At the PBEsol level, Fe5Al4Si (space group P4/mmm) (+1.5% biaxial strain in the (110) plane) shows a net spin moment of 0.25 μB per atom.
At the r2SCAN level, the nickel zirconium germanide Ni2ZrGe2 (space group I4/mmm) (remark: without LO-TO splitting) shows a highest Γ-point phonon frequency of 294 cm⁻¹.
At the PBEsol level, LaSi2Al2 (space group I4/mmm) (remark: without LO-TO splitting) shows a highest Γ-point phonon frequency of 340 cm⁻¹.
At the DD-RSH-CAM level, the copper aluminum tin selenide CuAlSnSe4 (space group I-4) shows a theoretical min. direct gap of 2.143 eV.
At the PET-OMAD-S (machine-learned potential) level, ordered Hf0.5Zr1.5ZnIn (space group I4mm) shows a G_Hill of 45.70 GPa, an isotropic Young's modulus in the Voigt–Reuss–Hill (VRH) scheme of 119.1 GPa, a highest zone-center phonon frequency of the computed cell of 219.0 cm⁻¹, an enthalpy of mixing ΔH_mix from the P4/mmm end members Zr2ZnIn and Hf2ZnIn of -1.464 meV/atom, a polycrystalline Poisson's ratio ν (Hill average) of 0.303 and a polycrystalline P-wave velocity of 4.314 km s⁻¹.
According to vdW-DF3-opt2, Ag2GeS3 (space group Cmc21) has a theoretical energy band gap of 0.34 eV. In the lab, Ag2GeS3 (Cmc21) shows a band gap of 1.98 eV (optical absorption edge).
At the LDA level, NaPSe2 (space group R-3m) shows a mean atomic volume of 20.5 A^3/atom.
At the MS1 level, Sr2TeI2 (space group P-3m1) (-1% biaxial strain in the (0001) plane) shows a theoretical energy band gap of 3.19 eV.
According to SevenNet-l3i5 (machine-learned potential), ordered In0.2Ga0.6Al0.2P (space group R3m) has a bulk modulus B of 68 GPa.
According to PBEsol, Ag2HgGeTe4 (space group I-42m) (+0.5% biaxial strain in the (100) plane) has an energy relative to the unstrained structure of 0.208 meV/atom and a mean in-plane normal stress in the tension-positive convention of 0.210 GPa.
According to r2SCAN, TiSi2C3 (space group P3m1) has a theoretical energy band gap of 1.15 eV.
According to PBEsol+D3(BJ), AsP7 (space group P1) (remark: doubtful: it includes the strain energy of another functional's geometry) has a mixing energy relative to P and As in the Cmce structure of 14.24 meV/atom.
At the r2SCAN+rVV10+SOC level, Zr2MoRh intermetallic (space group Fm-3m) shows a formation energy of -0.45 eV/atom.
At the r2SCAN level, Ti2VMo2 intermetallic (space group R-3m) shows a formation energy of -0.07 eV/atom.
According to r2SCAN+D3(BJ), ordered In0.5Ga0.5Te (space group P3m1) (-2.4% biaxial strain in the (0001) plane) has an ε_zz (z normal to the (0001) plane) of 1.594 %.
According to PBEsol, SrBaNI (space group P-3m1) has a formation energy of -1.22 eV/atom.